DFT results

MACE-MPA-0 (a learned potential that was trained on PBE), at its own relaxed structure and not DFT's predicts that Rh2FeSn in #139 has a cell volume per atom of 15.3 A^3/atom.
r²SCAN+D4 predicts that AlB2-type uranium diboride has a ΔH_f of -0.62 eV atom⁻¹. When UB2 (P6/mmm) is measured, the formation enthalpy is -164.43 kJ/mol (298 K).
optB88-vdW predicts that spherocobaltite (cobalt carbonate) has a lattice parameter a of 4.676 Å and a c of 14.803 Å. Experimentally, CoCO3 (R-3c) has a = 4.66, c = 14.979 Å (calcite structure, powder, 300 K, energy-dispersive XRD).
DD-RSH-CAM with r²SCAN's spin-orbit coupling predicts that K3CdB5O10 in P21/c (on the r2SCAN structure) has a calculated band gap E_g of 8.52 eV.
r²SCAN, corrected for spin-orbit coupling gives KTP-type thallium titanyl phosphate a ΔH_f of -2.54 eV atom⁻¹.
r²SCAN+D4 predicts that CuHg(SeO3)2 in #14 has a μ_spin(Cu) of 0.68 μB.
rev-vdW-DF2 gives pyrite-type ruthenium(IV) oxide a bulk modulus K of 295 GPa. As measured, RuO2 (Pa-3) has a bulk modulus of 399 GPa (cubic Pa-3).
rVV10 predicts that Eu2O2(SO4) (europium oxysulfate) in #15 has a μ_spin(Eu) of 6.02 μB and a μ_spin(O) of 0.22 μB.
revTPSS gives Tl3AsSe3 (thallium arsenic selenide) in #160 a lattice parameter a of 9.923 Å and a c of 7.046 Å. Experiment gives it a = 9.8, c = 7.08 Å.
revTPSS predicts that gamma'-molybdenum monocarbide in #194 has an aggregate shear modulus of 139 GPa, a tensile modulus (isotropic) of 369 GPa, a polycrystalline Poisson's ratio ν of 0.324, an elastic stiffness constant C11 of 517 GPa, an elastic stiffness constant C12 of 173 GPa and an elastic stiffness constant C13 of 330 GPa. In experiments on MoC (hexagonal), the Poisson's ratio is 0.204.
AM05 gives CaZn2 in #74 a ΔH_f of -0.26 eV atom⁻¹. In the lab, it shows a formation enthalpy of -22.5 kcal/mol (298 K).
revPBE predicts that L12 ZrRh3 has a ΔH_f of -0.69 eV atom⁻¹.
RPBE predicts that La2O2(SO4) in C2/c has a P-wave velocity of 4.99 km/s, a transverse sound velocity v_t of 2.45 km/s and a θ_D of 333 K. Measurements on La2O2(SO4) (C2/c) find a Debye temperature of 360 K (powder, calorimetric, common value for Y, La, Eu compounds, ±50 K).
BEEF-vdW gives NaBaP3O9 in #19 a cell volume per atom of 14.8 A^3/atom. Measurements on it find a volume of 14.02 Å³/atom (diffraction).
HSE06+D3 gives Ba6SbB3S12 in #14 a calculated minimum direct band gap of 3.32 eV.
GGA-PBEsol predicts that ZrSiS in P4/nmm has an elastic stiffness constant C33 of 230 GPa, an elastic stiffness constant C44 of 89.7 GPa and an elastic stiffness constant C66 of 139 GPa.
vdW-DF2 gives uvarovite (Ca3Cr2Si3O12) a ΔH_f of -3.05 eV atom⁻¹. As measured, Ca3Cr2Si3O12 (Ia-3d) has a formation enthalpy of -6034.6 kJ/mol (uvarovite, 298 K).
r²SCAN predicts that rock-salt lead selenide in #225 (on the r2SCAN+rVV10 structure) has an ε_∞ of 17.6. Experiment gives it an electronic permittivity of 22.9 (NaCl type, 300 K).
G0W0@HSE06 gives InSb (indium antimonide) (on the r2SCAN+rVV10 structure) a calculated band gap E_g of 0.36 eV. Experimentally, it has a band gap of 0.17 eV (ZnS type, 298 K).
GGA-PBEsol gives half-Heusler TiPtSn in F-43m a ΔH_f of -0.84 eV atom⁻¹.
revPBE+D3 gives A15 V3Sn a cell volume per atom of 14.4 A^3/atom. Measurements on it find a volume of 15.23 Å³/atom (diffraction).
BEEF-vdW gives RhSn2 in I4/mcm a lattice parameter a of 6.536 Å and a c of 5.798 Å. In the lab, RhSn2 (I4/mcm) shows a = 6.398, c = 5.643 Å (diffraction).
r²SCAN predicts that AgAuTe4 in P2/c has a lattice parameter a of 9.002 Å, a b-axis lattice constant of 4.615 Å, a c of 10.250 Å and a unit cell parameter beta of 123.90 deg. As measured, it has b = 4.478 Å (X-ray structure refinement, on the paper's own axes).
revPBE+D3 gives C14 zirconium dialuminide a cell volume per atom of 16.9 A^3/atom.